Simulation summary

Calculations on H12CuSiN2O6 (#2) with rev-vdW-DF2 (remark: doubtful) yield an average electron effective mass of 3.72 m0.

Calculations on InScN<sub>2</sub> (No. 123) (-0.75% strain applied along the [001] axis) with GGA-PBEsol (remark: doubtful) yield a hole eff. mass (directional harmonic avg.) of 0.512 m0.

Calculations on GaAgCo (No. 156) (treated as non-magnetic) with GGA-PBE yield a density of states within about 0.4 eV of the Fermi energy of 0.986 states/eV per atom and an E − E(FM start) of 77.75 meV per Co atom.

With GGA-PBE, we obtain for Sc7InN8 (P2/m) (+1.5% biaxial strain in the (001) plane) a longest N–X distance (X = first-shell neighbor) of 2.366 Å and a strain perpendicular to the (001) plane of -0.658 %.

Calculations on Sn5C3 (Pmm2) with PET-MAD-S 1.6 (machine-learned potential) (remark: without LO-TO splitting) yield a highest Γ-point phonon frequency of 592 cm^-1.

With r²SCAN, we obtain for SnGe<sub>3</sub>Te<sub>4</sub> (No. 12) an E<sub>form</sub> of -0.06 eV per atom.

Calculations on SbScS3 (R3c) (at 0.5 GPa) with GGA-PBEsol yield a lattice parameter a of 6.704 Å, a c of 17.46 Å, a density of 3.855 g cm⁻³, an avg. NN distance r<sub>NN</sub> of 2.546 Å and an average Sc-site bond length (6 nearest neighbors) of 2.560 Å.

With PET-OMat-S (machine-learned potential), we obtain for NiCo<sub>3</sub>GeSi<sub>3</sub> (No. 6) an E<sub>form</sub> of -0.43 eV per atom.

Calculations on InCu<sub>2</sub>ScO<sub>4</sub> (No. 164) with LDA yield a shear modulus (VRH average) of 42.77 GPa, a Hill Young's modulus E<sub>H</sub> of 117.5 GPa, an elastic modulus C<sub>11</sub> of 210.2 GPa, an elastic modulus C<sub>12</sub> of 83.00 GPa and an elastic modulus C<sub>13</sub> of 121.9 GPa.

Calculations on antifluorite Mg<sub>2</sub>C (-1.2% strain applied along the [001] axis) with r²SCAN+D4 yield a calculated smallest direct gap of 2.073 eV.

Calculations on YOCl (Cmme) (on the lattice of NdOCl) with GGA-PBE yield an avg. NN distance r<sub>NN</sub> of 2.579 Å and an average Y-site bond length (4 nearest neighbors) of 2.281 Å.

With GGA-PBEsol, we obtain for Mo<sub>2</sub>Nb (No. 164) an E<sub>form</sub> of -0.09 eV per atom.

With PBE+D3(BJ), we obtain for In2AlGaSSe3 (P3m1) (+0.8% uniaxial strain along [1-100]) an average volume per atom of 26.1 Å^3/atom.

With LDA (VWN), we obtain for ZnMgO<sub>2</sub> (No. 51) a calculated smallest direct gap of 2.338 eV. As measured, ZnMgO2 (alloy, P63mc) has a band gap of 4.5 eV (film).

Calculations on Fe<sub>2</sub>LiNaO<sub>4</sub> (No. 10) with GGA-PBE yield an average Fe-site bond length (6 nearest neighbors) of 2.019 Å.

With GGA-PBEsol, we obtain for TiHfO<sub>4</sub> (No. 119) (under biaxial strain of -2.4% in the (001) plane) an average volume per atom of 12.4 Å^3/atom.

With r²SCAN+rVV10, we obtain for SrPbZr2O6 (I-42m) a calculated E<sub>g</sub> of 3.85 eV.

Calculations on monoclinic AlGaO<sub>3</sub> (-3% strain applied along the [010] axis) with PBE0@PBE yield a calculated E<sub>g</sub> of 5.74 eV. Experiment gives AlGaO3 (alloy, R-3c) a band gap of 6.45 eV (film, XPS energy-loss onset).

Calculations on Al<sub>2</sub>Nb<sub>3</sub>ZrC<sub>2</sub> (No. 156) (P = 1.5 GPa) with LDA yield an average volume per atom of 14.6 Å^3/atom.

Calculations on Ti<sub>2</sub>LaKO<sub>6</sub> (No. 225) with MACE-MPA-0 (machine-learned potential) (remark: without LO-TO splitting) yield a highest Γ-point phonon frequency of 826 cm^-1.

With GGA-PBE, we obtain for hexagonal close-packed Ru (under biaxial strain of +1.5% in the (10-10) plane) a density of states within about 0.2 eV of the Fermi energy of 0.848 states/eV per atom, a Fermi velocity averaged over the Fermi surface of 6.460 10⁵ m/s and an average of the two in-plane principal stresses (tension taken as positive) of 9.210 GPa.

With LDA, we obtain for GaInAsSb (No. 160) (under biaxial strain of +1% in the (0001) plane) a lattice parameter a of 4.311 Å, a c of 21.03 Å, a density of 5.610 g cm⁻³, an avg. NN distance r<sub>NN</sub> of 2.596 Å, a shortest In–X distance (X in the first shell) of 2.608 Å and a longest In–X distance (X = first-shell neighbor) of 2.726 Å.

Calculations on HgGeSb<sub>2</sub> (No. 160) (+1.6% strain applied along the [0001] axis) with GGA-PBEsol yield a lattice parameter a of 4.473 Å, a c of 22.04 Å, a density of 6.742 g cm⁻³, an avg. NN distance r<sub>NN</sub> of 2.694 Å, a shortest Sb–X distance (X in the first shell) of 2.638 Å and a longest Sb–X distance (X = first-shell neighbor) of 2.826 Å.

Calculations on HfNiSi2 (P4/mmm) (on the lattice of TiNiSi2) with r²SCAN yield a density of states within about 0.2 eV of the Fermi energy of 0.358 states/eV per atom, a Fermi velocity averaged over the Fermi surface of 5.852 10⁵ m/s and a highest spin magnetic moment among all atomic sites of 0.000 Bohr magnetons.

Calculations on Nb2CoGaS2 (Pm) with GGA-PBE yield a density of states within about 0.2 eV of the Fermi energy of 0.427 states/eV per atom.

With GGA-PBE, we obtain for YSc<sub>2</sub>N<sub>3</sub> (No. 164) a calculated E<sub>g</sub> of 0.00 eV.

With PBE+D3(BJ), we obtain for GeSiAs<sub>2</sub>Cl<sub>2</sub> (No. 25) an average volume per atom of 25.5 Å^3/atom.

Calculations on Zn<sub>4</sub>CdMgO<sub>6</sub> (No. 8) (-0.8% strain applied along the [010] axis) with PBE+D3(BJ) yield a hole eff. mass (directional harmonic avg.) of 0.470 m0.

Calculations on WNbSb2 (P-6m2) with MACE-MPA-0 (machine-learned potential) (remark: doubtful: it relaxed to a cell whose proportions differ from the given one's by over 8%) yield an elastic modulus C<sub>44</sub> of 131.9 GPa, a VRH Poisson's ratio of 0.322, a polycrystalline P-wave velocity of 4.638 km/s, a S-wave velocity of the polycrystalline material of 2.377 km/s and a Θ<sub>D</sub> (elastic) of 291.6 K.

With AM05, we obtain for Hf4ZrN5 (R-3m) (+3% biaxial strain in the (010) plane) a density of states within about 0.2 eV of the Fermi energy of 0.302 states/eV per atom, a strain energy per atom of 33.18 meV atom⁻¹ and an average of the two in-plane principal stresses (tension taken as positive) of 14.73 GPa.

With r²SCAN+rVV10, we obtain for PbBr<sub>2</sub> (No. 156) a B<sub>0</sub> of 16 GPa.

Calculations on fluorite-type In<sub>2</sub>Pt with GGA-PBE yield a calculated E<sub>g</sub> of 0.00 eV.